{"compound": "Ga3Al5As8", "space_group": "Cm", "system": "+2.25% uniaxial strain along [001]", "method": "r2SCAN", "longest distance from Al to its first shell of neighbours [Å]": 2.483}
{"compound": "Cd6TiO8", "space_group": "Fm-3m", "system": "external pressure of 4 GPa", "method": "HSE06", "calculated band gap [eV]": 1.73}
{"compound": "Ti5Mo4Ni", "space_group": "P4/mmm", "method": "MS1", "density of states within about 0.2 eV of the Fermi level [states/eV per atom]": 1.303}
{"compound": "Pt7Ni4", "space_group": "P-1", "system": "+2% biaxial strain in the (010) plane", "method": "PBEsol+DMFT", "largest lasting moment of a d shell in the paramagnet [μB]": 0.427, "largest instantaneous moment of a d shell [μB]": 1.060, "mass enhancement of the quasiparticles": 1.662}
{"compound": "coesite (SiO2)", "space_group": "C2/c", "system": "+2% biaxial strain in (100), no Poisson relaxation", "method": "r2SCAN", "onset of strong absorption (10 per μm) [eV]": 8.231, "reflectance at 589 nm [%]": 4.999, "refractive index at 589 nm": 1.576, "extinction coefficient at 589 nm": 0.000, "refractive index at 193 nm": 1.723, "extinction coefficient at 193 nm": 0.000, "expt.": "unstrained SiO2 (coesite, C2/c): refractive index = 1.59 (mean of principal indices)"}
{"compound": "Fe3Ge2", "space_group": "R-3m", "system": "120° magnetic order", "method": "r2SCAN", "density of states within about 0.2 eV of the Fermi level [states/eV per atom]": 0.734, "largest spin moment on one atom [μB]": 2.199}
{"compound": "Al2Zr2TeSe", "space_group": "P4mm", "system": "(110) biaxial strain, ε = +1%", "method": "PBEsol", "volume [Å³ per atom]": 21.5}
{"compound": "MnPd2Pt9", "space_group": "P4/mmm", "system": "on the lattice of MnCo2Pt9", "method": "MACE-MPA-0 (machine-learned potential)", "elastic constant C44 [GPa]": 110.5, "Poisson's ratio (Hill average)": 0.364, "longitudinal speed of sound in a polycrystal [km/s]": 4.552, "transverse speed of sound in a polycrystal [km/s]": 2.106, "elastic Debye temperature [K]": 287.2}
{"compound": "MgCu2O3", "space_group": "Pmmn", "method": "LDA", "volume [Å³ per atom]": 9.3, "expt.": "volume = 9.94 Å³/atom (diffraction)"}
{"compound": "Au2ZnSiSe2Te2", "space_group": "C2", "method": "r2SCAN", "volume [Å³ per atom]": 26.4}
{"compound": "TiNi3Au2", "space_group": "Cmmm", "system": "keeping the TiPd3Au2 lattice", "method": "LDA", "density of states within about 0.2 eV of the Fermi level [states/eV per atom]": 0.646}
{"compound": "Sn2H2Cl4", "space_group": "P21/c", "system": "(001) biaxial strain, ε = +1%", "method": "LDA", "calculated band gap [eV]": 3.08}
{"compound": "SrRuFeO6", "space_group": "P-31m", "method": "PBEsol", "remark": "not the ground state", "density of states within about 0.4 eV of the Fermi level [states/eV per atom]": 0.442, "spin polarisation near the Fermi level [%]": -19.62, "largest spin moment on one atom [μB]": 2.127}
{"compound": "FePd7", "space_group": "Fm-3m", "system": "(110) biaxial strain, ε = +2.25%", "method": "PBEsol", "density [g/cm³]": 11.33, "mean distance to the nearest neighbour [Å]": 2.674, "shortest distance from Fe to its first shell of neighbours [Å]": 2.674, "longest distance from Fe to its first shell of neighbours [Å]": 2.785, "strain normal to the (110) plane [%]": -1.818}
{"compound": "Mg4HgPbSe4Te2", "space_group": "Cm", "system": "(010) biaxial strain, ε = +3%", "method": "r2SCAN", "volume [Å³ per atom]": 31.4}
{"compound": "Mg3HfTi2Pt6", "space_group": "Cmmm", "method": "MACE-MPA-0 (machine-learned potential)", "remark": "doubtful: it relaxed to a cell whose proportions differ from the given one's by over 8%", "lowest optical phonon at the zone centre (negative if imaginary) [cm⁻¹]": 60.44}